Simulation summary

VCr$_{7}$ (space group P4/mmm, No. 123)
functional: r2SCAN
mean atomic volume: 11.5 A^3/atom

CdPb$_{3}$Se$_{2}$Te$_{2}$ (space group R3m, No. 160)
functional: r2SCAN
heat of formation: -0.56 eV/atom

NiPt$_{3}$Si$_{8}$ (space group Pm-3m, No. 221), -1.2% biaxial strain in the (110) plane
functional: r2SCAN
crystallographic density D$_{x}$: 7.923 g cm⁻³
mean nearest-neighbour (NN) spacing: 2.396 angstrom
shortest center-to-vertex distance in the Ni coordination polyhedron: 2.366 angstrom
maximum first-shell Ni–neighbour separation r$_{max}$: 2.374 angstrom
relative change in the (110) interplanar spacing: 1.833 %

Ga$_{3}$AlPAs$_{3}$ (space group Pmm2, No. 25), on the lattice of Ga3AlPSb3
functional: HSE06
theoretical energy band gap: 0.46 eV

C$_{4}$H$_{3}$N$_{3}$ (space group Pc, No. 7)
functional: N12
remark: doubtful
conduction-band effective mass: 3.48 m_e

Sn$_{3}$As$_{4}$ (space group P-43m, No. 215)
functional: PBEsol+D3
hole effective mass (harmonic mean over directions): 0.337 m_e

C$_{4}$I$_{2}$F$_{6}$Te (space group C2/c, No. 15)
functional: SevenNet-0+D3(BJ) (machine-learned potential)
remark: without LO-TO splitting
highest phonon wavenumber at q = 0 (without LO–TO splitting): 1676 cm⁻¹

Ga2Al4AsSb5 (space group Pmm2)
functional: optB88-vdW
hole effective mass (harmonic mean over directions): 0.134 m_e

Hf$_{3}$GeN (space group Cmcm, No. 63), -1.6% biaxial strain in the (100) plane
functional: PET-MAD-S 1.6 (machine-learned potential)
mean atomic volume: 15.7 A^3/atom

AgCuCdSiS$_{4}$ (space group I-4, No. 82)
functional: MACE-MPA-0 (machine-learned potential)
heat of formation: -0.48 eV/atom

BaMgAg$_{2}$Al (space group F222, No. 22), F222 order
functional: PET-OMAD-S (machine-learned potential)
mean atomic volume: 24.2 A^3/atom

CBrN (space group I4mm, No. 107)
functional: TASK
remark: doubtful
hole effective mass (harmonic mean over directions): 1.644 m_e

1T-titanium diselenide, at 4 GPa, started as octahedral (1T)
functional: rev-vdW-DF2
mean atomic volume: 19.8 A^3/atom
experiment: TiSe2 (P-3m1) at ambient pressure: volume = 21.60 Å³/atom (diffraction)

Au (gold), +0.75% biaxial strain in the (111) plane
functional: rSCAN
remark: doubtful
strain energy: 0.192 meV/atom

Cu2ZnSiSSe3 (space group Cm), Cm order with 50% unlike pairs
functional: PET-OMAD-S (machine-learned potential)
mean atomic volume: 19.9 A^3/atom

PtV$_{2}$S$_{6}$ (space group C2/m, No. 12), -2% uniaxial strain along [010]
functional: rVV10
mean atomic volume: 17.9 A^3/atom

SrTa2O6 (space group P4/mmm), +1% biaxial strain in the (001) plane
functional: HSE06+BSE
median optical transition energy: 6.419 eV

MoIr (space group R-3m)
functional: r2SCAN
crystallographic density D$_{x}$: 16.09 g cm⁻³
mean nearest-neighbour (NN) spacing: 2.747 angstrom
unit cell dimension a: 2.747 angstrom
c-axis length: 13.65 angstrom
shortest Ir–X distance (X any atom): 2.747 angstrom

MnCo$_{2}$B$_{4}$ (space group Immm, No. 71), spins up-down-up-down
functional: HSE06
max. atomic spin moment m$_{s}$: 2.828 Bohr magnetons

In$_{2}$Cu$_{2}$Hf$_{2}$Se$_{5}$S (space group Pm, No. 6), -3% uniaxial strain along [100]
functional: PBEsol
strain energy: 2.552 meV/atom
axial stress under uniaxial loading (tensile positive): -1.019 GPa

Nb$_{8}$Ag (space group I4/mmm, No. 139)
functional: r2SCAN
elastic stiffness c33: 246.1 GPa
elastic stiffness c44: 41.89 GPa
ν (Hill average): 0.397
longitudinal sound velocity v$_{l}$ (polycrystalline): 5.023 km s⁻¹
polycrystalline shear wave velocity: 2.076 km s⁻¹
Θ$_{D}$ (elastic): 267.0 K

BeHgCdS3 (space group Imm2)
functional: r2SCAN
hole effective mass (harmonic mean over directions): 0.362 m_e
median optical transition energy: 5.982 eV

CaCrRh2 (space group P4/mmm)
functional: PBEsol
DOS within ~0.2 eV of E$_{F}$: 0.802 states/eV per atom
average v$_{F}$: 3.154 10⁵ m/s
spin polarisation of the electronic states near the Fermi level: 35.30 %
Voigt–Reuss–Hill shear modulus: 53.63 GPa
isotropic Young's modulus in the Voigt–Reuss–Hill (VRH) scheme: 141.3 GPa
elastic stiffness c11: 195.7 GPa

CdSbSe$_{2}$Cl (space group C2/m, No. 12), on the lattice of CdSbS2Cl
functional: PBEsol
theoretical minimum direct energy gap: 1.366 eV